First-principles data

Hf-Nb-Mo compound HfNbMo<sub>2</sub> in P4/mmm, tetragonal / PBEsol / electron-phonon resistivity at 300 K 12 uOhm cm
Cu7Co in Fm-3m, on the lattice of Rh7Co / MACE-MPA-0 (machine-learned potential) / lowest Γ-point phonon frequency excluding acoustic modes (imaginary reported as negative) 81.29 cm⁻¹
barium silver phosphide (BaAgP) in P6<sub>3</sub>/mmc, hexagonal / PBEsol / volume 25 Å^3/atom [lab value: volume = 25.76 Å³/atom (diffraction)]
GeO<sub>4</sub>Ti in I-4m2, tetragonal, -2.4% biaxial strain in the (001) plane / PBEsol / volume 11 Å^3/atom
calcium magnesium arsenide (CaMg<sub>5</sub>As<sub>4</sub>) in P-3m1, trigonal / LAK (remark: doubtful: it includes the strain energy of another functional's geometry) / ΔH<sub>f</sub> -0.8 eV/atom
orthorhombic Cd3SSeTe in Imm2, No. 44 / r2SCAN / reciprocal of the direction-averaged inverse hole effective mass 0.251 mₑ
BrIn<sub>2</sub>S<sub>4</sub>Sc in C2/m, monoclinic / r2SCAN / volume 23 Å^3/atom
Cs<sub>2</sub>Pb<sub>2</sub>STe<sub>2</sub> in C2/m, monoclinic / r2SCAN / volume 45 Å^3/atom
yttrium tungsten oxide (Y<sub>6</sub>WO<sub>12</sub>) in R-3, rhombohedral, -3% biaxial strain in the (11-20) plane / PET-MAD-S 1.6 (machine-learned potential) / elastic strain energy 20.25 meV/atom / average in-plane normal stress (+ tensile, − compressive) -8.338 GPa
vanadium carbide (V<sub>3</sub>C<sub>4</sub>) in Immm, orthorhombic / RPA@r²SCAN (remark: doubtful: the cell's symmetry or starting geometry may have kept it from a lower structure) / ΔH<sub>f</sub> 0.4 eV/atom
Sc3Ir2In in P4/mmm / r2SCAN / volume 19 Å^3/atom
AuGeTe<sub>4</sub> in C2/m, monoclinic, -1.2% biaxial strain in the (010) plane / PBEsol (remark: without LO-TO splitting) / ω<sub>max</sub>(Γ) 157 cm⁻¹
Ba<sub>2</sub>Ge<sub>3</sub>Rh<sub>2</sub>Si<sub>3</sub> in C2, monoclinic / LDA (remark: doubtful: it includes the strain energy of another functional's geometry) / mixing enthalpy with respect to I4mm BaRhGe<sub>3</sub> and I4mm BaRhSi<sub>3</sub> -4.004 meV/atom
molybdenum arsenide (MoAs) in P-6m2, hexagonal / TM / volume 16 Å^3/atom
CdCu<sub>2</sub>Se<sub>2</sub>SiTe<sub>2</sub> in C2, monoclinic / LDA / reciprocal of the direction-averaged inverse hole effective mass 0.136 mₑ
Pb<sub>2</sub>SSe in I-42d, tetragonal / HSE06 (remark: without LO-TO splitting) / ω<sub>max</sub>(Γ) 189 cm⁻¹